DFT results

HSE run on Sn2GaLu in P4/nmm, No. 129 finished: average DOS within approximately ±0.2 eV of the Fermi level = 0.307 states/eV per atom
optB88-vdW run on Sr2Te3 in P-1, No. 2 finished: lowest zone-center optical phonon frequency (negative if imaginary) = 53.92 1/cm
HSE run on Pb4CdS5 in I4/mmm, No. 139, uniaxial strain ε = -1% along [100] finished: cell volume per atom = 25.6 Å^3/atom
PET-OMat-S (machine-learned potential) run on Mg2Ge2S3Se in R-3m, No. 166 finished: Hill-averaged shear modulus G_H = 41.18 GPa, E_Hill = 102.0 GPa, C11 = 113.2 GPa, C12 = 36.77 GPa, C13 = 43.25 GPa, C33 = 113.3 GPa
SCAN+rVV10 run on Ge2MgSSe2 in P-3m1, No. 164 finished: CBM effective mass = 0.17 m0
PET-OMat-S (machine-learned potential) run on LiTiCoSn in F-43m, on the lattice of LiTiRhSn finished: longitudinal wave speed c_L in a polycrystal = 4.840 km s⁻¹, polycrystalline shear wave velocity = 2.750 km s⁻¹, Debye temperature from elastic wave velocities = 364.1 K
GGA-PBEsol run on Ta3Nb3In2 in I4mm finished: average DOS within approximately ±0.2 eV of the Fermi level = 0.582 states/eV per atom, Hill-averaged shear modulus G_H = 71.54 GPa, E_Hill = 187.2 GPa, C11 = 292.9 GPa, C12 = 99.45 GPa, C13 = 122.7 GPa
GW (G0W0 from HSE06) run on MgSiN2 in Cm, No. 8 finished: computed minimum vertical band gap = 4.516 eV; vs measured: MgSiN2 (Pna21): smallest direct gap 6.35 eV (film, optical transmittance)
GGA-PBEsol run on Nb4CdCaO12 in C2/m, No. 12, uniaxial strain ε = -1% along [010] finished: elastic strain energy = 0.764 meV/atom, uniaxial normal stress (compression negative) = -1.764 GPa
GGA-PBEsol run on CdAuY4 in P4/mmm, No. 123 finished: average DOS within approximately ±0.2 eV of the Fermi level = 1.701 states/eV per atom, Hill-averaged shear modulus G_H = 23.55 GPa, E_Hill = 61.96 GPa, C11 = 85.51 GPa, C12 = 48.37 GPa, C13 = 46.80 GPa
HSE run on Ga2Sb4N3P3 in P3m1 finished: computed VBM–CBM gap = 0.00 eV
HSE run on ReSnSe4 in C2/m, No. 12 finished: computed VBM–CBM gap = 0.00 eV
r²SCAN run on InTi4SiN2 in P-6m2, No. 187 finished: ρ = 5.637 g/cm3, average nearest-neighbour interatomic distance = 2.270 Å, cell length a = 3.035 Å, lattice parameter c = 13.38 Å, average of the 12 shortest interatomic distances from the Si site = 2.845 Å
DFT-LDA run on BS in Fmm2, No. 42 finished: hole effective mass (harmonic mean over directions) = 0.665 m0; vs measured: BS (R-3m): hole mass 0.93 m_e (in the basal plane, 295 K, micro-ARPES)
AM05 run on Ru5Co3 in Im-3m finished: heat of formation = 0.47 eV atom⁻¹
rev-vdW-DF2 run on CaS2C2O6F6 in R-3, -1.2% biaxial strain in the (0001) plane (remark: doubtful: the pseudopotential, basis or grid may have caused an error) finished: cell volume per atom = 14.5 Å^3/atom
r²SCAN run on Ga2Al3P2As3 in Cm, No. 8 finished: hole effective mass (harmonic mean over directions) = 0.281 m0
GGA-PBEsol run on Pb3Cu2Se3Te2 in R-3m, No. 166 finished: computed VBM–CBM gap = 0.00 eV
r²SCAN+rVV10 run on MoAg2Br6 in R-3, No. 148, uniaxial strain ε = +0.5% along [11-20] finished: computed VBM–CBM gap = 0.00 eV
EAM (force field) run on CoNi4Al5 in P3m1 (remark: doubtful: it relaxed to a cell whose proportions differ from the given one's by over 8%) finished: cell volume per atom = 13.7 Å^3/atom
rev-vdW-DF2 run on alpha-NbO2 finished: cell volume per atom = 11.9 Å^3/atom; vs measured: volume 11.68 Å³/atom (diffraction)
SevenNet-l3i5 (machine-learned potential) run on CdPt2Sc in Fm-3m, No. 225 (remark: doubtful: the cell is unstable against strain in DFT) finished: C11 = 118.5 GPa, C12 = 146.9 GPa, C44 = 45.77 GPa
r²SCAN run on Ti2CuAl in P21/m, +2.4% uniaxial strain along [100], other dimensions held finished: average nearest-neighbour interatomic distance = 2.640 Å, shortest Cu nearest-neighbour distance = 2.522 Å, largest Cu–ligand distance in the first coordination shell = 3.132 Å
HSE run on CuAgPtCo in Pmm2, No. 25 finished: computed VBM–CBM gap = 0.00 eV
HSE03 run on AgPt2Mg4 in R-3m, No. 166, (0001)-plane biaxial strain: -2.4% finished: average DOS within approximately ±0.2 eV of the Fermi level = 0.296 states/eV per atom
GGA-PBEsol run on RbPrCdSe3 in Cmcm finished: cell volume per atom = 30.5 Å^3/atom
HSE06+D3 run on Al2TeS4 in C2/m, No. 12, under +1.5% shear between [010] and [100] finished: average nearest-neighbour interatomic distance = 2.294 Å, shortest Al nearest-neighbour distance = 2.194 Å, largest Al–ligand distance in the first coordination shell = 2.308 Å
PBE+U run on FeTmGe2O7 in C2/m, No. 12 finished: heat of formation = -2.50 eV atom⁻¹
mBEEF run on Pb3Ca in Pm-3m, No. 221 (remark: doubtful) finished: average DOS within approximately ±0.2 eV of the Fermi level = 0.485 states/eV per atom, average electron speed at the Fermi level = 4.915 10⁵ m/s
SevenNet-0 (machine-learned potential) run on Zr3IrCoNiAl3 in P-62m finished: cell volume per atom = 16.7 Å^3/atom
rVV10 run on C20H19NO4 in P-1 finished: cell length a = 9.242 Å, b lattice parameter = 9.885 Å, lattice parameter c = 10.81 Å, ρ = 1.363 g/cm3, average nearest-neighbour interatomic distance = 1.158 Å, shortest N nearest-neighbour distance = 1.029 Å
PET-MAD-S 1.6 (machine-learned potential) run on Zn3CdS2Se2 in Pmm2, No. 25 finished: cell volume per atom = 22.5 Å^3/atom